First-principles data

DFT (PBE) gives Th2S3-type Ti2O3 in Pnma a lattice parameter a of 7.878 Å, a lattice parameter b of 2.852 Å, a unit cell dimension c of 8.196 Å, a ρ of 5.184 g/cm^3 and a ⟨dNN⟩ of 2.053 Å. In the lab, it shows a = 7.824, b = 2.85, c = 8.121 Å (powder, synchrotron X-ray diffraction, on the paper's own axes). In the lab, Ti2O3 (trigonal, R-3c) shows a density of 4.6 g/cm³. r2SCAN+rVV10 gives IrCoSi2 in Pmn21 a DOS within ~0.2 eV of EF of 0.352 states/eV per atom. MACE-MPA-0 (machine-learned potential) predicts that Sn3S2Se in P-3m1 (at the lattice parameters of Pb3S2Se) has a B0 of 36 GPa. DFT (PBEsol) predicts that Ta3NbN4O4 in Cm (+2% biaxial strain in the (001) plane) has an electron band mass of 1.16 mₑ. HSE06@PBE predicts that Cs2HgS2O6 in R-3m has a calculated VBM–CBM gap of 3.21 eV. PBE+U gives InGaV2O8 in P-3m1 a largest local magnetic moment (spin contribution) of 0.000 Bohr magnetons. DFT (PBEsol) predicts that δ′-NbN in P63/mmc has a formation energy per atom of -1.55 eV per atom. In experiments on NbN (phase not stated), the formation enthalpy is -56.2 kcal/mol, or -1.22 eV/atom (298 K). DFT (LDA) gives IrHf2VO8 in Cmm2 a DOS within ~0.4 eV of EF of 0.200 states/eV per atom. DFT (PBE) predicts that Cs2Ge2Cl3Br3 in P-4m2 (at the lattice parameters of Cs2Sn2Cl3Br3) has a ⟨dNN⟩ of 3.085 Å and an average Ge-site bond length (6 nearest neighbors) of 2.888 Å. DFT (PBEsol) predicts that Sr2TiZrO6 in I4/m (remark: doubtful) has a hole eff. mass (directional harmonic avg.) of 2.038 mₑ. DFT (PBEsol) gives rutile SnO2 (-3% uniaxial deformation along [001]) (remark: doubtful) a hole eff. mass (directional harmonic avg.) of 1.337 mₑ. DFT (LDA) gives Cd4S3Te in R-3m an atomic volume of 21.2 Å^3/atom. DFT (PBE) gives Ti2TaCo3Ge3 in Amm2 a net magnetic moment μ of 0.17 μB/atom. RPBE predicts that 2H-SiC in P63mc (remark: without LO-TO splitting) has a top zone-centre optical mode of 803 1/cm. Experimentally, SiC (3-layer polytype, F-43m) has a highest zone-centre phonon of 795 cm⁻¹ (Raman). PET-MAD-S 1.6 (machine-learned potential) predicts that In3GaN4 in P2/m has a formation energy per atom of 0.04 eV per atom. PET-OMAD-S (machine-learned potential) predicts that Sn4S5Se3 in R3m (-1.5% uniaxial deformation along [1-100]) has an atomic volume of 23.9 Å^3/atom. DFT (PBEsol) predicts that HfCo6Ge3Si3 in P-6m2 (-0.75% uniaxial strain along [11-20]) has a DOS within ~0.4 eV of EF of 0.670 states/eV per atom, an elastic strain energy of 0.729 meV per atom and a uniaxial stress (tension positive) of -2.363 GPa. DFT (r2SCAN) gives ZnSnO3 in R32 a θD from the mean sound velocity of 446.6 K. RPBE predicts that MnSnSe3 in R3 (FM) has a calculated VBM–CBM gap of 0.00 eV. DFT (PBEsol) predicts that PtRhCu2 in R3m (at the lattice parameters of PtNiCu2) has a calculated VBM–CBM gap of 0.00 eV. BLYP gives RuPdNi2Si8 in P4/mmm a DOS within ~0.4 eV of EF of 0.263 states/eV per atom. PET-OMat-S (machine-learned potential) gives Mo7Ag in C2/m (+2% (001) biaxial strain, out-of-plane dimension fixed) an elastic strain energy of 19.20 meV per atom and a mean biaxial stress (tension positive) of 9.206 GPa. DFT (PBEsol) gives Sc3Al2N5 in Immm (-0.5% biaxial strain in the (001) plane) a lattice parameter a of 3.030 Å, a lattice parameter b of 4.365 Å, a unit cell dimension c of 15.26 Å, a ρ of 4.260 g/cm^3, a ⟨dNN⟩ of 2.117 Å and a shortest N nearest-neighbour distance of 2.077 Å. DFT (LDA) gives alpha-Bi2Se3 (remark: doubtful: the gap is so narrow that the bands may be crossed or inverted) a calculated VBM–CBM gap of 0.02 eV. When it is measured, the band gap is 0.3 eV (298 K). DFT (PBE) predicts that β-GaN (+2.4% strain along [001], no Poisson relaxation) has a ⟨dNN⟩ of 1.986 Å, a shortest Ga nearest-neighbour distance of 1.986 Å and a maximum first-shell Ga–neighbour separation r_max of 1.986 Å. PET-OMAD-S (machine-learned potential) gives GeYSb3Te7 in P3m1 (remark: doubtful: it includes the strain energy of another functional's geometry) a formation energy per atom of -0.37 eV per atom. PBE+D4 predicts that gamma-CuCl (remark: without LO-TO splitting) has a top zone-centre optical mode of 142 1/cm. In experiments on it, the highest zone-centre phonon is 166 cm⁻¹ (4.2 K, inelastic neutron scattering). TPSS predicts that Pd5NiGe3 in Amm2 (-1.6% biaxial strain parallel to (001)) has a DOS within ~0.2 eV of EF of 0.236 states/eV per atom, an elastic strain energy of 4.310 meV per atom and a mean biaxial stress (tension positive) of -2.972 GPa. TPSS gives Ga3B2N5 in I-4m2 an electron band mass of 0.31 mₑ. DFT (LDA) predicts that hcp Sr in P63/mmc has a DOS within ~0.2 eV of EF of 0.952 states/eV per atom and a mean magnitude of the group velocity on the Fermi surface of 2.199 10⁵ m/s. DFT (PBE) predicts that Mg3Al2N4 in C2/c (+1.5% uniaxial deformation along [001]) has a maximum first-shell Al–neighbour separation r_max of 1.945 Å and a mean ε_trans of -0.377 %. HSE06@PBE predicts that an atomically thin sheet of Sn3ZnO4 has a calculated minimum vertical band gap of 3.540 eV.